DFT results

SnPtS$_4$ [Imma]
functional: DFT (PBEsol)
lattice parameter a: 7.106 Å
length of lattice vector b: 7.311 Å
c: 10.10 Å
crystal density: 5.595 g/cm³
average distance from each atom to its closest neighbor: 2.411 Å
shortest interatomic distance d$_{min}$: 2.381 Å

SiSn [Cm], In substituting for Si (site 5 of 5), 1 in 15
functional: DFT (r2SCAN)
lattice parameter a: 7.420 Å
length of lattice vector b: 4.288 Å
c: 17.56 Å
average bond length at the dopant site (4 nearest neighbors): 2.752 Å
change in average atomic volume: 1.639 %

Hf$_2$Te$_3$S$_3$, two-dimensional crystal
functional: DFT (PBE)
lattice parameter a: 3.767 Å
length of lattice vector b: 5.457 Å
thickness d from the bottommost to the topmost atom: 6.849 Å

SnGeO$_4$ [I4$_1$md], antimony replacing tin, 25% Sb substitution
functional: DFT (PBE)
lattice parameter a: 6.643 Å
c: 6.198 Å
average bond length at the dopant site (6 nearest neighbors): 2.052 Å
change in average atomic volume: 1.590 %

InGaAlP3 [P3m1]
functional: DFT (PBEsol)
lattice parameter a: 3.954 Å
c: 9.699 Å
crystal density: 3.850 g/cm³
average distance from each atom to its closest neighbor: 2.383 Å
shortest interatomic distance d$_{min}$: 2.344 Å

alpha-GeTe [R3m], under -1.6% of biaxial strain in the (0001) plane
functional: DFT (PBEsol)
lattice parameter a: 4.096 Å
c: 10.58 Å
observed: unstrained GeTe (rhombohedrally distorted NaCl type, R3m): a = 4.19, c = 10.6 Å

GeSiO$_4$ [P$\bar{4}$2$_1$m], aluminum replacing silicon, substituted fraction x = 1/4
functional: DFT (PBE)
lattice parameter a: 4.391 Å
c: 5.661 Å
average bond length at the dopant site (6 nearest neighbors): 1.898 Å
change in average atomic volume: 1.893 %

Sn$_4$SSe$_7$ [P3m1], arsenic replacing selenium (site 5 of 7), substituted fraction x = 1/21
functional: PBE+D3(BJ)
lattice parameter a: 3.848 Å
c: 23.07 Å
average bond length at the dopant site (3 nearest neighbors): 2.710 Å
change in average atomic volume: -1.998 %

AuInO$_2$ [R$\bar{3}$m]
functional: DFT (r2SCAN)
lattice parameter a: 3.325 Å
c: 18.57 Å

ZrC, thin (001)-oriented layer, thickness: approx. 12 Å
functional: DFT (PBE)
lattice parameter a: 3.330 Å
average distance from each atom to its closest neighbor: 2.306 Å
thickness d from the bottommost to the topmost atom: 9.397 Å

ReO3-type WO$_3$
functional: DFT (PBEsol)
lattice parameter a: 3.801 Å
observed: a = 3.772 Å (powder)

Al$_4$P$_3$N [P$\bar{4}$3m], germanium replacing phosphorus, substituted fraction x = 1/12
functional: DFT (PBE)
lattice parameter a: 5.231 Å
average bond length at the dopant site (4 nearest neighbors): 2.441 Å
change in average atomic volume: 0.918 %